Simulation summary

r²SCAN shifted to the HSE06 gap predicts that LuHS in #187 has a refractive index at 589 nm (across c) of 2.82 and a refractive index at 589 nm (along c) of 2.77.

r²SCAN shifted to the HSE06 gap gives CuPdO$_3$ in #2 a refractive index at 589 nm (at 34° from a) of 3.59, a refractive index at 589 nm (at 8° from b) of 3.64 and a refractive index at 589 nm (at 32° from c) of 3.65.

r²SCAN+U shifted to the HSE06 gap predicts that NiH$_2$F$_6$ in #15 has a refractive index at 589 nm (at 18° from c) of 1.36, a refractive index at 589 nm (along b) of 1.42 and a refractive index at 589 nm (at 36° from a) of 1.49.

r²SCAN+rVV10 shifted to the HSE06 gap gives monoclinic CsAgOsCl₆ in C2 a refractive index at 589 nm (at 5° from c) of 1.85, a refractive index at 589 nm (nearly perpendicular to the bc plane) of 2.07 and a refractive index at 589 nm (along b) of 2.46.

r²SCAN shifted to the HSE06 gap predicts that Zn$_3$In$_2$O$_6$ in #160 has a refractive index at 589 nm (across c) of 2.11 and a refractive index at 589 nm (along c) of 2.08.

r²SCAN+rVV10 shifted to the HSE06 gap predicts that C$_8$H$_{12}$O$_2$ in #2 has a refractive index at 589 nm (at 48° from b) of 1.57, a refractive index at 589 nm (at 34° from c) of 1.62 and a refractive index at 589 nm (at 20° from a) of 1.64.

r²SCAN+rVV10 shifted to the HSE06 gap gives NaVO$_2$(IO$_3$)$_2$·H$_2$O in #4 a refractive index at 589 nm (along b) of 1.96, a refractive index at 589 nm (nearly perpendicular to the bc plane) of 2.04 and a refractive index at 589 nm (at 5° from c) of 2.11.

Measurements on K2TiF6 (P-3m1) find a refractive index of 1.475 (at 589 nm, in the basal plane, optical microscopy) and a refractive index of 1.456 (powder, at 589 nm, along c, grain immersion in white light). r²SCAN shifted to the HSE06 gap gives K$_2$TiF$_6$ in #164 a refractive index at 589 nm (across c) of 1.54 and a refractive index at 589 nm (along c) of 1.52.

As measured, Na2S2O6·2H2O (Pnma) has a refractive index of 1.482. r²SCAN shifted to the HSE06 gap predicts that Na$_2$S$_2$O$_6$·2H$_2$O in #62 has a refractive index at 589 nm (along a) of 1.56, a refractive index at 589 nm (along b) of 1.57 and a refractive index at 589 nm (along c) of 1.58.

r²SCAN shifted to the HSE06 gap predicts that KNbV$_2$O$_8$ in #62 has a refractive index at 589 nm (along a) of 2.14, a refractive index at 589 nm (along b) of 2.12 and a refractive index at 589 nm (along c) of 2.15.

r²SCAN+U shifted to the HSE06 gap gives CuCoGaO$_4$ in #74 a refractive index at 589 nm (along a) of 3.43, a refractive index at 589 nm (along b) of 3.27 and a refractive index at 589 nm (along c) of 4.49.

r²SCAN shifted to the HSE06 gap gives Li2TlTaS4 in I-42m a refractive index at 589 nm (across c) of 2.64 and a refractive index at 589 nm (along c) of 2.51.